Calculated properties

* rhombohedral CaZrN₂ in No. 166: DFT-HSE06 calculated least direct gap 2.13 eV
* monoclinic K₂MoF₅ in No. 15: r2SCAN+U calculated least direct gap 4.15 eV
* rhombohedral AlCrO₃ in No. 148: DFT-HSE06 calculated least direct gap 5.37 eV
* monoclinic RhSbAs in No. 14: DFT-HSE06 calculated least direct gap 0.75 eV [experimental value: band gap = 0.4 eV (ceramic, 300 to 500 K, approximate thermal gap, sintered sample, resistivity vs temperature)]
* monoclinic Na₃GdI₃Br₃ in No. 8: DFT-HSE06 calculated least direct gap 4.33 eV
* tetragonal dicopper sulfide: DFT-HSE06 calculated least direct gap 1.56 eV, density 5.83 g/cm³, energy above competing phases 20 meV/atom [experimental value: density = 5.93 g/cm³ (tetragonal, quenched high-pressure form, specific gravity); Cu2S (monoclinic low chalcocite, P21/c): smallest direct gap = 1.28 eV (nanostructure, film, UV-visible reflectance)]
* rhombohedral La₃YO₆ in No. 148: DFT-HSE06 calculated least direct gap 5.38 eV
* monoclinic BiMoO₄ in No. 14: DFT-HSE06 calculated least direct gap 1.39 eV